Cu3Se2 (R32), at 16 GPa; HISS; average volume per atom: 14.6 A^3/atom [experimental value: Cu3Se2 (P-421m) at ambient pressure: volume = 17.56 Å³/atom (diffraction)]
C12H12N2Se2 (P-1, no. 2); rVV10; conduction-band effective mass: 1.70 m0